[PBEsol] Sc3AlN4 (space group Cm, #8) (remark: doubtful: it relaxed to a cell whose proportions differ from the given one's by over 8%): calculated energy gap = 0.77 eV
[PBEsol] Ba3ICl5, sheet, on the lattice of Pb3ICl5: calculated energy gap = 4.20 eV
[HSE06@PBE] PbZnS2 (space group R3m, #160): calculated energy gap = 1.13 eV
[GW (G₀W₀@PBE)] tetragonal germanium oxide: calculated energy gap = 3.63 eV; vs measured: band gap 4.68 eV (rutile, 10 K, optical absorption)
[HSE06@PBE] 4H-carborundum, (0001) biaxial strain, ε = +3%: calculated energy gap = 2.92 eV; vs measured: unstrained SiC (4H, P63mc): band gap 3.2 eV (298 K)
[PBEsol0] GaAl3N4 (space group P-43m, #215): calculated energy gap = 5.30 eV; vs measured: Al0.75Ga0.25N (alloy, wurtzite, P63mc): band gap 5.25 eV (film, 300 K, deep-UV photoluminescence)
[PBEsol] ZrIrCo5Ge6 (space group Cmm2): calculated energy gap = 0.00 eV
[PBE] Al5P3As2 (space group R3m): calculated energy gap = 1.32 eV